We ran HSE06 on tetragonal Cu2HgSnTe4 (I-42m) and found that its computed min. direct gap is 0.414 eV.
We ran HSE06 on alpha-Al4SiC4 and found that its computed min. direct gap is 2.716 eV. Measurements on it find a smallest direct gap of 3.2 eV (hexagonal wurtzite-type Al4SiC4, phase modulated spectroscopic ellipsometry).
We ran HSE06 on ZnAl2O4 spinel (Fd-3m) (ε_biax = -1.5% in the (001) plane, all other strains zero) and found that its computed min. direct gap is 6.240 eV.
When rhombohedral Y3AlN4 (R-3m) is calculated with HSE06, the computed min. direct gap is 2.227 eV.
We ran DD-r²SCANH on Sr2Hf3S8 (C2/m) (at 6 GPa) and found that its computed min. direct gap is 2.942 eV.
We ran HSE06 on trigonal ordered Mg0.5Hg0.5S0.25Se0.75 (P3m1) ((10-10) biaxial strain, ε = -3%) and found that its computed min. direct gap is 0.893 eV, its total energy per atom referenced to zero strain is 11.14 meV atom⁻¹ and its ⟨σ∥⟩ (tension positive) is -2.191 GPa.
When orthorhombic ordered Hf0.5Zr0.5O2 (Pmn21) is calculated with AM05, the computed min. direct gap is 3.071 eV.
When rhombohedral ordered Ga0.75Al0.25P (R3m) is calculated with HSE06, the computed min. direct gap is 2.700 eV.
When tetragonal SrGeP2 (I-42d) is calculated with DSH, the computed min. direct gap is 2.113 eV.
When ZnO2 (Pa-3) is calculated with LDA, the computed min. direct gap is 2.333 eV.
When hexagonal LiTaSe2 (P-6m2) is calculated with WC, the computed min. direct gap is 1.507 eV.
We ran B3LYP on tetragonal BaLi2Se2 (I4/mmm) and found that its computed min. direct gap is 3.058 eV.
When monoclinic ordered Ba0.5Sr0.25Ca0.25Se (P2/m) is calculated with WC, the computed min. direct gap is 1.755 eV.
When wolframite-type GaTaO4 (P2/c) (-1.2% biaxial strain in the (001) plane) is calculated with HSE06, the computed min. direct gap is 5.431 eV, the total energy per atom referenced to zero strain is 3.760 meV atom⁻¹ and the ⟨σ∥⟩ (tension positive) is -4.829 GPa.
We ran LAK on TlHI2 (C2/c) and found that its computed min. direct gap is 3.588 eV.
We ran r2SCAN on monoclinic CaV2O6 (C2/m) ((001) biaxial strain, ε = -1.5%) and found that its computed min. direct gap is 3.267 eV.
We ran HSE06 on CsKGaInCl6 (R3) and found that its computed min. direct gap is 3.022 eV.
We ran EV93 on monoclinic K2HgPbO4 (P2/m) and found that its computed min. direct gap is 0.658 eV.
When tetragonal SiSe2 (I-42d) is calculated with HSE06, the computed min. direct gap is 3.567 eV.
We ran HSE06 on RbYIn2F6 (R3) and found that its computed min. direct gap is 4.300 eV.
We ran r²SCANh on triclinic LiGaGeSeS3 (P1) and found that its computed min. direct gap is 3.721 eV.
We ran r²SCAN+D3(BJ)-ATM on tetragonal Rb2SeCl4IBr (I4mm) (under +1.5% shear between [100] and [001]) and found that its computed min. direct gap is 2.286 eV.
When monoclinic ordered SnPbSTe0.5Se0.5 (Pm) (+1.2% uniaxial strain parallel to [100]) is calculated with HSE06, the computed min. direct gap is 1.301 eV.
We ran DD-r²SCANH on trigonal ordered Ga0.5Al0.5Se0.5S0.5 (P3m1) ((0001) biaxial strain, ε = -2%) and found that its computed min. direct gap is 3.626 eV.
We ran DD-r²SCANH on In2SeCl4 (I4/mmm) and found that its computed min. direct gap is 3.635 eV.
We ran mTASK on MgZnO2 (P63mc) and found that its computed min. direct gap is 3.446 eV. As measured, MgZnO2 (alloy, P63mc) has a band gap of 4.5 eV (film).
We ran HSE06 on Ag2HgGeS2Se2 (Fmm2) and found that its computed min. direct gap is 0.829 eV.
When trigonal ordered Cd0.5Hg0.5S (P3m1) ((0001) biaxial strain, ε = -1.2%) is calculated with HSE06@PBE, the computed min. direct gap is 1.141 eV.
We ran HSE06 on La2Se3 (C2/c) and found that its computed min. direct gap is 2.564 eV. Experimentally, La2Se3 (I-43d) has a band gap of 2.3 eV.
We ran TASK on tetragonal ordered Cs0.5K0.5LiSe (P4mm) and found that its computed min. direct gap is 4.931 eV.
We ran HSE06 on orthorhombic ZnPbGeO4 (Pmc21) (remark: doubtful) and found that its computed min. direct gap is 0.476 eV.
When monoclinic In2Ti2O7 (C2/m) ((001) biaxial strain, ε = -3%) is calculated with mBJ, the computed min. direct gap is 4.346 eV.